Computed values

As measured, BN (F-43m) has a refractive index of 2.117 (zincblende, visible range). As measured, BN (hexagonal layered (hBN), P63/mmc) has a size of the birefringence of 0.9 (single crystal, at 250 nm, optically negative, imaging spectroscopic ellipsometry). r2SCAN with independent particles and HSE06's gap, at long wavelengths gives cubic boron nitride (BN) [F$\bar{4}$3m] a long-wavelength birefringence in the independent-particle approximation of 0.000 and an index of refraction n(λ → ∞) at the independent-particle level of 2.04.
r2SCAN+U with independent particles and r2SCAN+U's gap, at long wavelengths predicts that rhombohedral SmCuO$_{3}$ [R$\bar{3}$c] has a long-wavelength birefringence in the independent-particle approximation of 0.148 and an index of refraction n(λ → ∞) at the independent-particle level of 3.49.